First-principles data

Q: What does GGA-PBEsol give for TlAlPAs (space group P3m1)?
A: The atomic volume is 24.8 A^3/atom.

Task: estimate the GGA-PBEsol result for the (110) face of CoNi₂Cu (space group Pmm2) (slab thickness = 4.0 Å).
Answer: average nearest-neighbor distance 2.364 angstrom, vertical distance between the film's topmost and bottommost nuclei 2.156 angstrom and min. internuclear distance 2.296 angstrom

Q: What does GGA-PBEsol give for a neutral vacant oxygen site in 3R-CuInO₂ (simulation box of 28 atoms)?
A: The displacement d_max of the most displaced host atom is 0.407 angstrom.

Task: estimate the GGA-PBEsol result for LiFeO₂ (space group I4₁/amd).
Answer: lattice parameter a 3.991 angstrom, lattice parameter c 8.098 angstrom, crystallographic density Dx 4.881 g/cm3, average nearest-neighbor distance 1.950 angstrom and min. internuclear distance 1.935 angstrom
Experiment gives it a = 4.057, c = 8.759 Å (α, ordered tetragonal, annealed at 570 C). Experiment gives LiFeO2 (cubic, Fm-3m) a density of 4.368 g/cm³ (single crystal).

Q: What does GGA-PBE give for a neutral vacant carbon site (next to 2 Nb and 4 Ta) in TaNbCN (space group Pmm2) (pure-element reservoirs, 32-atom supercell)?
A: The formation enthalpy is 1.66 eV.

Task: estimate the GGA-PBE result for Fe₃Co₂Ni (space group P3̄m1).
Answer: lowest ω_opt(Γ) (< 0 if imaginary) 85.46 cm-1

Q: What does LDA give for Zr₂CS MAX phase?
A: The N(E) within ~0.4 eV of EF is 0.212 states/eV per atom.

Task: estimate the LDA result for a neutral Se vacancy (site 1 of 2) in GeSSe (space group P3m1) (24-atom cell, from the pure elements) (remark: doubtful: it includes the strain energy of another functional's geometry).
Answer: formation enthalpy 0.80 eV

Q: What does SevenNet-l3i5 (machine-learned potential) give for Zr4Ni7Ge6 (space group Im-3m)?
A: The atomic volume is 14.4 A^3/atom.

Q: What does PET-OMAD-S (machine-learned potential) give for Na₄OBr₂ (space group I4/mmm)?
A: The atomic volume is 21.5 A^3/atom.
In the lab, it shows a volume of 21.77 Å³/atom (diffraction).

Task: estimate the GGA-PBEsol result for a (110) surface slab of NiAl (approximately 12 Å thick, with Sn on the outermost Al sites).
Answer: N(E) within ~0.2 eV of EF 0.500 states/eV per atom

Task: estimate the optB86b-vdW result for a sheet of β-GaSe (space group P63/mmc) (2 layers).
Answer: ionisation energy 5.64 eV
Experimentally, GaSe (phase not stated) has an ionisation energy of 5.4 eV.

Task: estimate the GGA-PBEsol result for the (100) face of Co₂GeSi (space group C2/m) (slab thickness = 17.3 Å).
Answer: N(E) within ~0.2 eV of EF 0.623 states/eV per atom

Q: What does PBE+D3(BJ) give for a two-dimensional crystal of NiSe (space group P4/nmm) (2-layer)?
A: The cleavage energy is 0.87 J m⁻².

Q: What does PET-OMat-S (machine-learned potential) give for the (010) face of AlBN₂ (space group Cm) (slab thickness = 4.0 Å)?
A: The E_surf is 2.49 J m⁻².

Task: estimate the MACE-MPA-0 (machine-learned potential) result for Sr2Pb2ZrSnTi2O12 (space group I4mm).
Answer: atomic volume 13.6 A^3/atom

Q: What does PBE+D3(BJ) give for a sheet of Hf2N2ClBr (space group R3m) (1 layer)?
A: The formation enthalpy is -1.90 eV atom⁻¹.

Q: What does optB88-vdW give for AlB2-type HfB2 (space group P6/mmm)?
A: The N(E) within ~0.2 eV of EF is 0.097 states/eV per atom.

Q: What does rev-vdW-DF2 give for the (110) face of IrCuAl₂ (space group Cmme) (slab thickness = 4.3 Å) (remark: doubtful: it includes the strain energy of another functional's geometry)?
A: The E_surf is 1.80 J m⁻².

Task: estimate the PET-MAD-S 1.6+D3(BJ) (machine-learned potential) result for the (001) face of Na₄ZnCdS₄ (space group I222) (slab thickness = 10.9 Å).
Answer: E_surf 0.46 J m⁻²

Task: estimate the GGA-PBEsol result for Zn substituting for Hg (site 2 of 2) in a sheet of Hg6Si2O7 (16.7% Zn).
Answer: electron affinity χ 3.64 eV

Q: What does MACE-MPA-0 (machine-learned potential) give for TaNbAs4 (space group Cm)?
A: The atomic volume is 18.1 A^3/atom.

Task: estimate the GGA-PBE result for rhombohedral AlF₃.
Answer: formation enthalpy -3.54 eV atom⁻¹
As measured, it has a formation enthalpy of -1510.4 kJ/mol (hexagonal, 298 K).

Q: What does GGA-PBE give for a neutral Nb interstitial in Ti3NbAl2C2 (space group P3m1) (32-atom cell, from the pure elements)?
A: The formation enthalpy is 3.79 eV.

Q: What does PBE+D4 give for the (100) face of InAg₃ (space group I4/mmm) (slab thickness = 4.2 Å) (remark: doubtful: it includes the strain energy of another functional's geometry)?
A: The E_surf is 1.11 J m⁻².

Q: What does revPBE+D3(BJ) give for copper at the zinc position in Mg₅ZnO₆ (space group P2/m) (substitution level 1/4) (remark: doubtful: it includes the strain energy of another functional's geometry)?
A: The substitutional energy is 1.85 eV.

Task: estimate the MACE-MPA-0 (machine-learned potential) result for AuSbTe₂ (space group R3m).
Answer: formation enthalpy -0.11 eV atom⁻¹

Task: estimate the GGA-PBEsol result for the (010) surface of Rh2Sn (space group Pnma) (8.4 Å film).
Answer: vacuum work function 4.65 eV

Q: What does rev-vdW-DF2 give for the (110) face of Ag (space group Fm3̄m) (slab thickness = 8.6 Å)?
A: The DOS(EF) is 0.320 states/eV per atom.

Task: estimate the MACE-MPA-0 (machine-learned potential) result for Zn₃CdO₄ (space group Pm3̄m).
Answer: atomic volume 11.2 A^3/atom

Task: estimate the revPBE+D3 result for B1 BaS.
Answer: atomic volume 33.1 A^3/atom
In experiments on it, the volume is 32.58 Å³/atom (diffraction).

Q: What does HSE06@PBE give for the (110) surface of SiO2 (space group C2221) (12.9 Å film)?
A: The calculated band gap is 4.16 eV.
In the lab, bulk SiO2 (phase not stated) shows a band gap of 9.0 eV (indirect).